Calculations on bcc molybdenum with r²SCAN+D3(BJ) yield a volume of 15 Å³ per atom. Measurements on it find a volume of 15.59 Å³/atom (diffraction).

Calculations on CoRu<sub>5</sub> (#164) with DFT-PBE yield a volume of 13 Å³ per atom.

With DFT-PBEsol, we obtain for SnCdSiGeO<sub>7</sub> (#1) a volume of 13 Å³ per atom.

With SevenNet-0 (machine-learned potential), we obtain for Ni<sub>2</sub>FeMn (#47) (+0.8% biaxial strain in the (001) plane) (remark: not the ground state) a volume of 11 Å³ per atom.